{"formula": "GaCdAsSe", "sg": "R3m, No. 160", "xc": "AM05", "remark": "doubtful: it includes the strain energy of another functional's geometry", "formation energy [eV per atom]": -0.4}
{"formula": "AuZrCaLi", "sg": "F-43m, No. 216", "xc": "DFT-PBEsol", "remark": "without LO-TO splitting", "highest zone-center phonon frequency [cm⁻¹]": 324}
{"formula": "V3Mo5", "sg": "P4/mmm", "case": "at 16 GPa", "xc": "DFT-PBEsol", "remark": "doubtful: the average over energy may be far from the value at the Fermi level itself, and can even change the other way", "density of states within about 0.2 eV of the Fermi level [states/eV per atom]": 0.530}
{"formula": "Pb3Sr2BaSe6", "sg": "C2/m, No. 12", "xc": "PET-MAD-S 1.6 (machine-learned potential)", "bulk modulus [GPa]": 45}
{"formula": "AlMo3Nb3Ta", "sg": "R3, No. 146", "xc": "PET-OMAD-S (machine-learned potential)", "volume [Å³ per atom]": 17}
{"formula": "Cu2Nb2Sr", "sg": "I4/mmm, No. 139", "xc": "DFT (LDA)", "volume [Å³ per atom]": 19}
{"formula": "In3Ag2", "sg": "P-3m1, No. 164", "xc": "PBEsol+SOC", "density of states within about 0.2 eV of the Fermi level [states/eV per atom]": 0.399}
{"formula": "CrPd4", "sg": "I4/m", "xc": "PBEsol+DMFT", "remark": "not the ground state", "largest lasting moment of a d shell in the paramagnet [μB]": 4.194, "largest instantaneous moment of a d shell [μB]": 4.307}
{"formula": "LaPdGe2Sn", "sg": "I4mm, No. 107", "xc": "PBEsol+DMFT", "largest lasting moment of a d shell in the paramagnet [μB]": 0.008, "largest instantaneous moment of a d shell [μB]": 0.752, "mass enhancement of the quasiparticles": 1.003}
{"formula": "CoInSi", "sg": "P21/m", "case": "+1% biaxial strain in the (010) plane", "xc": "DFT-r2SCAN", "lattice constant a [Å]": 4.672, "lattice constant b [Å]": 3.915, "lattice constant c [Å]": 5.341, "density [g/cm³]": 7.196, "mean distance to the nearest neighbour [Å]": 2.412, "shortest distance from Si to its first shell of neighbours [Å]": 2.289}
{"formula": "CuAl2-type NiTa2", "sg": "I4/mcm, No. 140", "case": "(100) in-plane biaxial strain of +1%", "xc": "EAM (force field)", "volume [Å³ per atom]": 16, "experimental value": "unstrained NiTa2 (I4/mcm): volume = 15.69 Å³/atom (diffraction)"}
{"formula": "Be4HgCdS6", "sg": "P3m1, No. 156", "xc": "DFT (LDA)", "hole mass (harmonic mean over directions) [m_e]": 0.639}
{"formula": "Ti2Al", "sg": "Cmcm", "xc": "DFT-r2SCAN", "volume [Å³ per atom]": 16}
{"formula": "Al2Cu2Pt3Ag", "sg": "Fmmm, No. 69", "xc": "DFT-r2SCAN", "density [g/cm³]": 12.94, "mean distance to the nearest neighbour [Å]": 2.648, "lattice constant a [Å]": 7.161, "lattice constant b [Å]": 7.803, "lattice constant c [Å]": 8.030, "mean distance from Pt to its 12 nearest neighbours [Å]": 2.712}
{"formula": "GaNb8", "sg": "Fmmm, No. 69", "xc": "SevenNet-l3i5 (machine-learned potential)", "lowest optical phonon at the zone centre (negative if imaginary) [cm⁻¹]": 58.25}
{"formula": "A15 SnTa3", "case": "(001) biaxial strain, ε∥ = -3.6%, ε⊥ = 0", "xc": "DFT-r2SCAN", "density of states within about 0.2 eV of the Fermi level [states/eV per atom]": 0.981, "energy relative to the unstrained cell [meV/atom]": 71.21, "mean in-plane stress, positive in tension [GPa]": -19.02}